- Ag2Te3 (Fdd2): r2SCAN meta-GGA bulk modulus 25 GPa
- Ga3Lu (I4/mmm): PET-OMat-S (machine-learned potential) bulk modulus 66 GPa
- CoPt3 (Pm-3m): EAM (force field) bulk modulus 283 GPa
- Ag2BeSiS4 (P1): PET-OMAD-S (machine-learned potential) bulk modulus 72 GPa
- AgK5O2Se (P4/mmm), on the lattice of K5AgO2Po: DFT (PBEsol) bulk modulus 18 GPa
- BaSrSe2O8 (P-3m1), on the lattice of BaSrS2O8: DFT (PBEsol) bulk modulus 77 GPa
- AlTa5 (Cmmm): MACE-MPA-0 (machine-learned potential) bulk modulus 186 GPa
- Sr2MgIn3 (Cm): MACE-MPA-0 (machine-learned potential) bulk modulus 29 GPa
- RuW5Mo6 (Immm): PET-OMat-S (machine-learned potential) bulk modulus 267 GPa
- AgCu4Sn (F-43m): r2SCAN meta-GGA bulk modulus 124 GPa
- CaCu2Se2 (P-3m1): PET-OMAD-S (machine-learned potential) bulk modulus 70 GPa
- Zn2Co4HfGe (P4/mmm): DFT (PBEsol) bulk modulus 195 GPa
- ZnHgCd2Se4 (Imm2): Stillinger-Weber (force field) bulk modulus 57 GPa
- CoIr2W (Ama2): DFT (PBEsol) bulk modulus 359 GPa
- LaSb2O4Cl (P4/mmm): SevenNet-l3i5 (machine-learned potential) bulk modulus 64 GPa
- In2HgS4 (I-4): DFT (PBEsol) bulk modulus 30 GPa
- V3GeSi5 (I4mm): SevenNet-l3i5 (machine-learned potential) bulk modulus 187 GPa
- Ga5Cr2Ti (I4/mmm): PET-OMat-S (machine-learned potential) (remark: not the ground state) bulk modulus 69 GPa
- Cu2Ag2Co3 (Cm): MACE-MPA-0 (machine-learned potential) bulk modulus 127 GPa
- BSe (Fm-3m): r²SCAN+rVV10 bulk modulus 122 GPa
- CrOs3 (Pmmn): DFT (PBEsol) bulk modulus 391 GPa
- CuGeO3 (R3c): SevenNet-l3i5 (machine-learned potential) bulk modulus 192 GPa [experimental value: CuGeO3 (Pmma): bulk modulus = 40 GPa (energy-dispersive synchrotron X-ray diffraction)]
- GaCd2LiSe3S (Cc): PET-OMat-S+D3(BJ) (machine-learned potential) bulk modulus 44 GPa
- BiAuPbSe3 (P2_1/m): PET-OMat-S (machine-learned potential) bulk modulus 18 GPa